Calculated properties

HISS predicts that NaIn2BiI6 (R3) has a lowest q = 0 optical phonon frequency ν_opt (minus sign if imaginary) of 28.88 1/cm.
PET-OMAD-S (machine-learned potential) gives BaNiSn₃ (I4mm) (+2% biaxial strain in the (001) plane, other dimensions held) a lowest q = 0 optical phonon frequency ν_opt (minus sign if imaginary) of 69.73 1/cm.
r2SCAN gives SrMg3SnN4 (Cm) (+2.25% biaxial strain in the (001) plane) a total energy per atom referenced to zero strain of 6.886 meV per atom and an average in-plane normal stress (+ tensile, − compressive) of 3.291 GPa.
PBEsol predicts that CdCuOS (P4/nmm) has a lowest q = 0 optical phonon frequency ν_opt (minus sign if imaginary) of 26.61 1/cm.
r2SCAN gives BiS₃Sc (R3c) a calculated lowest direct band-gap energy E_dir of 1.920 eV.
MACE-MPA-0 (machine-learned potential) predicts that Al₂Fe₇ (P-3m1) (+3.6% biaxial strain in the (0001) plane, other dimensions held) (remark: without LO-TO splitting) has an ω_max(Γ) of 310 1/cm.
HSE06 predicts that PtV₅ (C2/m) (remark: without LO-TO splitting) has an ω_max(Γ) of 366 1/cm.
PBEsol+D3(BJ) gives AgAsIn₂Se₂ (I-4m2) a calculated electronic band gap of 0.00 eV.
PET-OMat-S (machine-learned potential) predicts that Heusler Co2MnGa (Fm-3m) has an E_f of -0.25 eV atom⁻¹. Experimentally, it has a formation enthalpy of -120 kJ/mol, or -0.312 eV/atom (powder, 298 K, high-temperature direct synthesis calorimetry).
r²SCAN+D3(BJ) gives C6N6O3 (P63/m) (remark: doubtful) a unit-cell parameter a of 9.104 angstrom.
HISS+SOC predicts that BaN₂Pb₂ (P-3m1) has a volume per atom of 22.1 A^3/atom.
MN15-L gives AlKS₂ (I-42d) an electron effective mass of 0.35 m_0.